Computed values

Ga2Al3P4As [R3m] | PBE | average volume per atom 21.4 Å^3/atom
K2TiCl4Br2 [Imm2] | PET-OMAD-S (machine-learned potential) | average volume per atom 27.3 Å^3/atom
Fe₃Si [Pm3̄n, cubic] | SevenNet-l3i5 (machine-learned potential) | average volume per atom 11.3 Å^3/atom [lab value: Fe3Si (Fm-3m): volume 11.34 Å³/atom (diffraction)]
CaBaTi₂O₆ [P4/mmm, tetragonal] | PBEsol+U | average volume per atom 12.2 Å^3/atom
ordered AlP₀.₂₅As₀.₇₅ [Pmm2, orthorhombic] | r2SCAN | average volume per atom 22.2 Å^3/atom
CaCoO2 [P4/mmm] | LDA | average volume per atom 10.7 Å^3/atom
Ag9InSnBi [Amm2], +0.75% uniaxial strain along [100] | PBEsol | average volume per atom 18.6 Å^3/atom
alpha-Ge | r²SCAN+D3(BJ) | average volume per atom 22.6 Å^3/atom [lab value: volume 22.63 Å³/atom (diffraction)]
Au [Fm-3m], +1.5% biaxial strain in the (001) plane | PBE | average volume per atom 18.0 Å^3/atom [lab value: unstrained Au (Fm-3m): volume 16.88 Å³/atom (293 K, diffraction)]
ordered Ga₀.₅Al₀.₅As [Cm, monoclinic] | AM05 | average volume per atom 22.9 Å^3/atom
ordered Ta₀.₅Nb₀.₅N [P6̄, hexagonal] | PBE | average volume per atom 11.5 Å^3/atom
InBNSb [Cm, monoclinic] | rVV10 | average volume per atom 18.8 Å^3/atom
Hf₂WVO₈ [C2/m, monoclinic] | MACE-MPA-0 (machine-learned potential) | average volume per atom 12.3 Å^3/atom
FeAlO₃ [R32, rhombohedral], external pressure of 2 GPa | r2SCAN | average volume per atom 9.2 Å^3/atom [lab value: FeAlO3 (Pna21) at ambient pressure: volume 9.82 Å³/atom (30 K, diffraction)]
ErBaPI₂ [P6̄m2, hexagonal], external pressure of 6 GPa | rVV10 | average volume per atom 36.4 Å^3/atom
PdIrSi [Amm2, orthorhombic] | PBEsol | average volume per atom 13.9 Å^3/atom
CaCoNiBi₂ [I4̄m2, tetragonal] | AM05 | average volume per atom 22.0 Å^3/atom
PtBi₂ [P31m, trigonal], -1% biaxial strain parallel to (0001) | PBE | average volume per atom 26.9 Å^3/atom [lab value: unstrained PtBi2 (Pa-3): volume 25.08 Å³/atom (diffraction)]
CoTi [Pm3̄m, cubic] | EAM (force field) | average volume per atom 14.2 Å^3/atom
Cr₅Ga₁₁Al₂ [Amm2, orthorhombic] | PBE | average volume per atom 14.8 Å^3/atom
RbSO₂F [P2₁/m, monoclinic], +1% biaxial strain parallel to (001) | PBEsol+D3 | average volume per atom 18.0 Å^3/atom [lab value: unstrained RbSO2F (P21/m): volume 19.16 Å³/atom (diffraction)]
LiPb2O6I [Fm-3m] | PBE | average volume per atom 13.2 Å^3/atom
Ga₃AlP₃As [Amm2, orthorhombic] | PBE | average volume per atom 21.5 Å^3/atom
ordered Sn₀.₂₅Ge₀.₇₅O₂ [C2/m, monoclinic], -0.5% [001] uniaxial strain | rigid-ion Morse (force field) | average volume per atom 10.0 Å^3/atom